First-principles data

the gas-phase reaction SiCl(OH)3 → Si(OH)3 + Cl / a collision-limit estimate on ωB97M-V//PBE0-D3(BJ) (remark: not checked against measurements) / log10 of an upper bound on the high-pressure rate constant in s⁻¹ at 200 °C: -38.3 / log10 of an upper bound on the high-pressure rate constant in s⁻¹ at 300 °C: -28.6 / log10 of an upper bound on the high-pressure rate constant in s⁻¹ at 400 °C: -21.8
Ir(111), with a quarter layer of O in fcc hollows (2×2), C atom (bonded to 3 H and N; one of 8 alike) of intact adsorbed Hf(NMe2)4, coverage 0.98 per nm² / r2SCAN ΔSCF on r2SCAN+rVV10 geometries (remark: not checked against measurements) / C 1s CLS (reference: C bonded to 3 H and N in gaseous Hf(NMe2)4, adsorbate-free surface WF added): -0.90 eV / C 1s core-electron binding-energy shift excluding final-state relaxation, relative to C coordinated by 3 H and N in gas-phase Hf(NMe₂)₄, once the work function of the surface without adsorbates is added: 1.23 eV / final-state (screening) part of the C 1s shift (relative to C bonded to 3 H and N in gaseous Hf(NMe2)4, after adding the adsorbate-free surface's work function): -2.13 eV
Cl on O's site in amorphous In-Ga oxide (In:Ga = 1:1), at an O site originally bonded to Ga at 1.98 Å, Ga at 2.04 Å, In at 2.16 Å, In at 2.54 Å, Fermi level at the conduction band minimum, against ½Cl2 and ½O2 / r²SCAN (remark: a learned potential made the glass; not checked against measurements; one site in one model; in a larger cell the conduction band may take its electrons) / formation energy at charge -1: 4.14 eV
V_O in TiN(111)/a-HfO<sub>2</sub>/TiN(111) with 5.2 additional O/nm², in amorphous HfO<sub>2</sub>, 9.4 Å from the outermost electrode layer at interface 1, site with 4 Hf nearest neighbours, areal density 8.6×10¹³ cm⁻² / LAK (remark: one site in one model; unstable Bader basins) / number of electrons transferred from the defect to the electrode (Bader): 0.06
dissociation of adsorbed SiH<sub>3</sub>Cl into adsorbed SiH<sub>2</sub>Cl and H on Mo/Si-terminated tetragonal MoSi<sub>2</sub>(110) / rev-vdW-DF2 (remark: not checked against measurements) / reaction energy with each species adsorbed separately: 0.14 eV
isolated Ni adatom on free-standing graphene containing a Stone-Wales defect / r2SCAN+rVV10 (remark: not checked against measurements) / through-plane migration barrier across the sheet from the landing site: 2.88 eV
CaNi<sub>2</sub>P<sub>2</sub> (space group #139) / r²SCAN / lattice parameter a: 3.8875 Å / lattice parameter c: 9.3218 Å [experimental value: a = 3.916, c = 9.363 Å]
otherwise clean GaAs(001) with the β2(2×4) reconstruction, reaction H2(g) + Cl* → H* + HCl(g) (exchange with a surface group; the molecule's H atom bonds to the surface group's Cl atom, and the rest of the molecule stays on the surface) at a surface Ga atom at the trench's edge, neighbouring As site occupied by H, cell area 2.55 nm² / transition-state theory on r2SCAN+rVV10 (remark: not checked against measurements) / log₁₀ of the rate of crossing the barrier from the gas, per free site, in s⁻¹, at p = 1 Torr and T = 400 °C: -7.0 / log₁₀ of the rate of crossing the barrier from the gas, per free site, in s⁻¹, at p = 1 Torr and T = 550 °C: -5.0 / log₁₀ of the rate of crossing the barrier from the gas, per free site, in s⁻¹, at p = 1 Torr and T = 700 °C: -3.7
gaseous Mo(EtCp)H2, name: (ethylcyclopentadienyl)dihydridomolybdenum / ωB97M-V//ωB97X-D3(BJ) (remark: a ground state's spin is unsure) / E(anion, optimized) − E(anion, neutral geometry): -0.27 eV
atomic Cl adsorbed on hydroxylated rutile SnO2(110), with 4.7 terminal OH and 4.7 bridging OH per nm², at an adsorbate coverage of 0.78 per square nanometre / rev-vdW-DF2//r2SCAN+rVV10 (remark: not checked against measurements; depends on the slab's thickness) / ΔE<sub>ads</sub> (negative means binding): -0.73 eV / adsorption energy referenced to half a gas-phase Cl<sub>2</sub> molecule: 0.68 eV
amorphous Si<sub>3</sub>N<sub>4</sub>, surface groups: 4.3 NH<sub>2</sub>/nm² + 4.3 NH/nm², reaction [C5H7O2]* + Mo(NtBu)2(NMe2)2 → NMe2* + [C5H7O2]Mo(NtBu)2(NMe2) (Mo(NtBu)2(NMe2)2 = bis(tert-butylimido)bis(dimethylamido)molybdenum) at a full inhibitor layer of acetylacetone (enol) (bound by Hacac + NH2* → C5H7O2* + NH3; 3.4 per nm²), less one molecule per cell,, 1.16 nm² supercell / optB88-vdW//r2SCAN+rVV10 (remark: not checked against measurements; from a constrained structure, not a true saddle; its edge-sharing tetrahedra may be unusually reactive; one patch of a glass that a learned potential made; the slab has a lower form) / apparent barrier (transition state vs. separated reactants): 3.23 eV
pristine Al(111) surface, 0.83 nm² surface cell / rev-vdW-DF2//r2SCAN+rVV10 / work function Φ: 4.24 eV
coordination of the CN⁻ anion to [Fe(CN)(H<sub>2</sub>O)<sub>5</sub>]⁺ in water to yield neutral [Fe(CN)<sub>2</sub>(H<sub>2</sub>O)<sub>4</sub>] and release one H<sub>2</sub>O, ligand, in any protonation state: cyanide / ωB97M-V/SMD//B3LYP-D4 with no outer waters (remark: this method missed its lab check; the method's mean absolute error on like measurements is 8.1 log units) / log stability constant (log₁₀ K) at 25 °C: 7.1 / ΔG°_rxn(25 °C): -40.3 kJ/mol
BCl<sub>2</sub>* dissociation to BCl* + Cl* at the (111) surface of molybdenum / rev-vdW-DF2 (remark: this method missed its lab check) / barrier height from the adsorbed reactant to the transition state: 0.08 eV
antiparallel bilayer of H-WTe2 on H-MoTe2 in AbA BaB stacking, atomic planes listed from the bottom, A/B/C for anions, layers strained to share one in-plane unit cell / optB86b-vdW (remark: not checked against measurements) / calculated band-gap energy: 0.9 eV
amorphous In-Ga-Zn oxide (In:Ga:Zn = 2:1:3), O atom (bonded to 3 In and 1 Zn at 2.01 to 2.37 Å), defect-free, quenched sample 2 / r²SCAN (remark: such values missed their lab check; a learned potential made the glass) / ¹⁷O QCC (C_Q): 2.38 MHz / asymmetry η<sub>Q</sub> of the quadrupole coupling tensor: 0.89
La<sub>3</sub>Pt<sub>3</sub>Bi<sub>4</sub> (space group #220), after r2SCAN structural relaxation / r²SCAN (remark: without dispersion, so weakly bound layers or chains may lie too far apart) / average carrier speed at the Fermi level: 2.05 ×10⁵ m/s
TiCl<sub>3</sub>/C49-TiSi<sub>2</sub>(021) (Si-terminated, a < c < b) / rev-vdW-DF2 (remark: this method missed its lab check; the surface itself rearranges) / binding energy to the surface (negative if bound): -2.46 eV / formation energy relative to Ti(s), HCl(g) and H<sub>2</sub>(g): -5.13 eV
Fd-3m germanium host with thallium impurities at 3.12% occupancy of the Ge site (1.4×10²¹ cm⁻³), periodic arrangement of neutral dopant atoms, undoped bulk r2SCAN cell dimensions, without spin-orbit coupling, E<sub>CBM</sub> evaluated at L / LAK on r2SCAN geometries (remark: not checked against measurements) / v<sub>doped</sub>/v<sub>undoped</sub> (band velocity at the Fermi surface, supercell folding corrected): 1 / unfolded spectral weight at the Fermi level: 71 % / Tl band character at E<sub>F</sub>: 9.2 % / projected weight of the undoped band on the atom to be replaced, at the Fermi surface: 3.1 %
diamond-cubic Ge, defect pair of an interstitial oxygen atom and an interstitial oxygen atom, at the measured lattice, charge 0, atom: O with 2 Ge at 1.79 to 1.82 Å, part of the defect / HSE06 ΔSCF on r2SCAN geometries (remark: such values missed their lab check; one k-point can split like atoms by about 0.3 eV) / O 1s binding energy minus that of interstitial oxygen in charge state 0: 0.00 eV
Ruddlesden-Popper form of Sr<sub>5</sub>Ti<sub>4</sub>O<sub>13</sub>, (001) film clamped to the lattice of SrMoO3, space group Cmc21 / r2SCAN+rVV10 (remark: not checked against measurements) / O-projected weight of the valence band edge: 0.98 / Ti contribution to the conduction band minimum: 0.91 / O contribution to the conduction band minimum: 0.06
CH<sub>3</sub>CCH(ads) → CH<sub>3</sub>C(ads) + CH(ads) on mixed-terminated (Al/Rh) RhAl(110) / harmonic transition-state theory on r2SCAN+rVV10//rev-vdW-DF2 (remark: the same calculation in rev-vdW-DF2 missed its lab check on barriers) / log10(k<sub>1</sub>/s⁻¹), forward step, T = 200 °C: -8.1 / log10(k<sub>1</sub>/s⁻¹), forward step, T = 300 °C: -4.5 / log10(k<sub>1</sub>/s⁻¹), forward step, T = 400 °C: -1.9 / log10 of the reverse reaction rate per site in s⁻¹ at unit coverages and 300 °C: 6.9 / log10 of the reactive sticking coefficient at 300 °C: -0.1
protolytic elimination of HF from ZrF<sub>4</sub> + CH<sub>3</sub>OH to form Zr(CH<sub>3</sub>O)F<sub>3</sub> in the gas phase / CCSD(T)//ωB97X-D3(BJ) (remark: the same calculation in ωB97M-V missed its lab check on activation energies; the saddle lies below the separated products; its basis overbinds saddles with such heavy atoms, so the barrier is probably too low) / activation enthalpy at 298 K relative to the separated reactants on the singlet surface: -11.0 kJ/mol
pristine Cu(111), bis(ethylcyclopentadienyl)ruthenium adsorbed on a full inhibitor layer of HCOOH (bound by HCOOH → CHO2* + ½ H2; 6.7 per nm²), less one molecule per cell,, 1.48 nm² supercell / transition-state theory on optB88-vdW//r2SCAN+rVV10 (remark: not checked against measurements; with estimated vibrations) / Arrhenius activation energy of molecular desorption at 250 °C: 1.04 eV / log10 of the molecular desorption rate constant in s⁻¹ at 150 °C: 5.9 / log10 of the molecular desorption rate constant in s⁻¹ at 250 °C: 8.2 / log10 of the molecular desorption rate constant in s⁻¹ at 350 °C: 9.8